Simulation summary

tin tantalum oxide (Sn2Ta2O7) (space group C2/m, no. 12), biaxial ε∥ = +2%, (001) plane
functional: PBEsol
hole mass (harmonic mean over directions): 0.888 m_e
energy relative to the unstrained cell: 5.265 meV/atom
mean in-plane stress, positive in tension: 3.191 GPa

intermetallic Au8In (space group I4/mmm, no. 139)
functional: LDA
formation energy: -0.07 eV/atom

NiPtAgCuGa4 (space group Pmm2, no. 25)
functional: SOGGA
volume: 14.1 Å³/atom

rubidium potassium cadmium oxide (RbKCdO2) (space group I4mm, no. 107), biaxial ε∥ = +1.5%, (001) plane
functional: PBEsol
computed band gap: 1.66 eV

lanthanum platinum tin silicide (LaPtSnSi) (space group Cmcm, no. 63), constrained to the LaPtGeSi lattice
functional: HSE06
density of states within about 0.2 eV of the Fermi level: 0.270 states/eV per atom

BaPtTeO6 (space group P312, no. 149)
functional: r2SCAN
computed band gap: 2.55 eV

intermetallic Zr6NiIn2 (space group P-62m, no. 189)
functional: r2SCAN
formation energy: -0.33 eV/atom

strontium tungsten oxide (Sr2W3O8) (space group C2/m, no. 12), constrained to the Sr2V3O8 lattice
functional: SCAN+rVV10
remark: doubtful: a missing or small moment may come from starting with too little spin, or none
density of states within about 0.4 eV of the Fermi level: 0.409 states/eV per atom

barium cadmium phosphide (Ba3Cd2P4) (space group C2/m, no. 12)
functional: HISS
computed band gap: 0.00 eV

ErOs2 (space group Fd-3m)
functional: PBEsol
net magnetic moment: 0.95 μB/atom
measured: ErOs2 (MgZn2 type, P63/mmc): saturation moment per atom = 1.8 μB (0 K)

intermetallic La2Ir5PtCd (space group Cm, no. 8)
functional: r2SCAN
computed band gap: 0.00 eV

C18H10S4 (space group P-1, no. 2)
functional: r²SCAN+D3(BJ)
computed band gap: 1.11 eV

C3H9ClPb (space group P2_1/m, no. 11), at 4 gigapascals
functional: HSE06+D3
remark: doubtful
hole mass (harmonic mean over directions): 1.631 m_e

C18H10I2N2O4 (space group P2_1/c, no. 14)
functional: PET-OMat-S+D3(BJ) (machine-learned potential)
volume: 11.4 Å³/atom
measured: volume = 12.44 Å³/atom (293 K, diffraction)

sodium barium vanadium fluoride (NaBaVF6) (space group P312, no. 149), biaxial ε∥ = +1%, (0001) plane
functional: rSCAN
net magnetic moment: 0.22 μB/atom

CsSnI2Br (space group Pmmm, no. 47)
functional: PBEsol
volume: 42.0 Å³/atom